Computed values

When tetragonal IrMn (space group P4/mmm) (+0.5% biaxial strain parallel to (001)) is calculated with DFT (LDA), the volume is 12.3 Å³ per atom. As measured, unstrained IrMn (P4/mmm) has a volume of 13.53 Å³/atom (diffraction).
We ran DFT-HSE06 on tetragonal Ir$_{2}$PtAl$_{3}$ (space group P4/mmm) and found that its volume is 13.8 Å³ per atom.
When monoclinic TiPtTe$_{4}$ (space group P2/m) (1.5 GPa) is calculated with r2SCAN+D3(BJ), the volume is 25.8 Å³ per atom.
When monoclinic HfTi$_{3}$O$_{8}$ (space group Cm) is calculated with DFT-PBEsol, the volume is 12.0 Å³ per atom.
We ran PET-OMAD-S (machine-learned potential) on tetragonal MgPb$_{2}$ZnS$_{4}$ (space group I$\bar{4}$) (remark: doubtful: the cell's symmetry or starting geometry may have kept it from a lower structure) and found that its volume is 26.4 Å³ per atom.
When In4Al2NP5 (space group Pm) is calculated with MACE-MPA-0 (machine-learned potential), the volume is 22.4 Å³ per atom.
We ran DFT (LDA) on trigonal TiSnTaSe$_{6}$ (space group P3m1) and found that its volume is 21.6 Å³ per atom.
We ran DFT-PBEsol on orthorhombic MnPdNi$_{5}$ (space group Imm2) and found that its volume is 11.4 Å³ per atom.
When trigonal Sn$_{4}$Zn$_{2}$Se$_{5}$Te (space group P3m1) is calculated with DFT-r2SCAN, the volume is 34.0 Å³ per atom.
When tetragonal Cu$_{5}$Zn$_{4}$Sn (space group P4/mmm) is calculated with DFT-r2SCAN, the volume is 13.6 Å³ per atom.
When tetragonal Sc$_{2}$PdAl$_{4}$Ge$_{2}$ (space group I4/mmm) is calculated with DFT-PBEsol, the volume is 17.6 Å³ per atom.
We ran WC on tetragonal YMnCuSb$_{2}$ (space group I$\bar{4}$m2) (remark: not the ground state) and found that its volume is 20.7 Å³ per atom.